Calculated properties

r²SCAN gives a neutral Fr vacancy in Fr2RbGaF6 (Fm-3m) (30-atom cell) a calculated widest DOS gap near the Fermi level E_F of 6.938 eV and a calculated ε(lowest unoccupied) − ε(highest occupied) of 0.000 eV.

HSE06 gives SnTiScN (P63mc) an electronic DOS in a window of about ±0.4 eV centered on the Fermi energy of 0.391 states/eV per atom.

When MnN (theta-MnN, tetragonally distorted NaCl type, I4/mmm) is measured, the ordered moment is 3.3 μB (for Mn, 300 K, neutron powder diffraction). r²SCAN predicts that rock-salt manganese mononitride (Fm-3m) has a total magnetization of the cell of 59.2 μ_B and a largest on-site spin moment of 3.482 μ_B.

HISS predicts that the (100) surface of InAu2Lu2 (P4/mbm) (3.9 Å slab) (remark: doubtful: it includes the strain energy of another functional's geometry) has a surface formation energy of 1.3 J m-2.

r²SCAN predicts that InCu2Au3 (Cmmm) has an electronic DOS in a window of about ±0.4 eV centered on the Fermi energy of 0.279 states/eV per atom.

HSE06 gives an antimony dopant on a cadmium site (site 2 of 2) in ordered Mg0.2Cd0.4Hg0.4Te (Cm) (1 out of 6) (remark: doubtful) a calculated widest DOS gap near the Fermi level E_F of 0.830 eV, a total magnetization of the cell of 0.500 μ_B and a largest on-site spin moment of 0.194 μ_B.

PBEsol predicts that a gallium dopant on a silicon site in Mg2SiTe4 (I-42m) (1 out of 8) has a substitution energy E_sub of 0.3 eV.

r2SCAN+SOC gives rhombohedral CuLaO3 an electronic DOS in a window of about ±0.4 eV centered on the Fermi energy of 0.241 states/eV per atom.

HSE12s predicts that an atomically thin sheet of PtLi2Br6 (P-31m) (layer number N = 1) has a calculated minimum direct energy gap of 3.254 eV.

r²SCAN predicts that the (110) surface of WTa3HfC5 (I4mm) (8.9 Å slab) has an electronic DOS in a window of about ±0.2 eV centered on the Fermi energy of 0.308 states/eV per atom.

LDA gives the (10-10) surface of Ga2Ni3Mn (P-3m1) (3.5 Å slab) (remark: doubtful: it includes the strain energy of another functional's geometry) a surface formation energy of 2.2 J m-2.

HSE06 predicts that the (0001) surface of MgCrO3 (R-3) (9.1 Å film) has a largest on-site spin moment of 1.946 μ_B.

HSE12 predicts that a (100)-cut slab of Al3Ag5 (~9 Å thick ({103} of the parent tetragonal lattice)) has an electronic DOS in a window of about ±0.2 eV centered on the Fermi energy of 0.262 states/eV per atom.

HISS gives the (110) surface of ordered Mg0.5Zn0.5La (P4/mmm) (8.0 Å slab) (remark: doubtful) an electronic DOS in a window of about ±0.2 eV centered on the Fermi energy of 0.729 states/eV per atom.

r²SCAN predicts that a neutral Ir-on-Rh antisite in Ir3Rh (C2/m) (32-atom cell) has an electronic DOS in a window of about ±0.4 eV centered on the Fermi energy of 0.984 states/eV per atom.

HSE06 gives an atomically thin sheet of CdPb2O2I2 (C2/m) (number of layers: 2) a CBM effective mass of 0.34 m0.